Simulation summary

crystal, space group, case, theory, remark, atomic volume [Å³ per atom], measured
A15 AuZr3, -, -, PBEsol, -, 20, volume = 20.64 Å³/atom (diffraction)
AuSbSn, "F-43m, cubic", -, HISS+SOC, -, 26, -
Mg5Si, "P-62m, hexagonal", -, r²SCAN, -, 21, -
Cd2P3Pb2Sb, "C2, monoclinic", -, PBEsol, -, 29, -
AsMnOSc, "P4/nmm, tetragonal", "biaxial ε∥ = +0.5%, (001) plane", PBEsol, -, 14, -
Be3SeTe3Zn, "Pm, monoclinic", "biaxial ε∥ = -2%, (100) plane", PBEsol, -, 21, -
Al2InP3, "P3m1, trigonal", "biaxial ε∥ = -0.5%, (0001) plane", r²SCAN, -, 22, -
NiPdV4, "Cmmm, orthorhombic", "biaxial ε∥ = -3%, (001) plane", r2SCAN+rVV10, -, 13, -
AlGaNP, "Pmm2, orthorhombic", -, TM, doubtful: the cell isn't fully relaxed, 15, -
fluorite-type PtAl2, Fm-3m, -, PBEsol, -, 17, volume = 17.20 Å³/atom (diffraction)
Ag3Zn, "Pm-3m, cubic", -, PBEsol, -, 16, -
Ba2LaO6Ta, "I4/m, tetragonal", -, r²SCAN, -, 16, -
AlPd2Pt, "Fmmm, orthorhombic", -, PET-MAD-S 1.6 (machine-learned potential), -, 15, -
Br4Cs2Pb, "C2/m, monoclinic", "biaxial ε∥ = +2%, (010) plane", r2SCAN+rVV10, -, 40, -
Zr4CdGa, I422, +2% uniaxial strain along [110], HSEsol+SOC, -, 21, -
Au2Pd3Zr, "Cmmm, orthorhombic", "biaxial ε∥ = +2%, (001) plane", OFR2, -, 16, -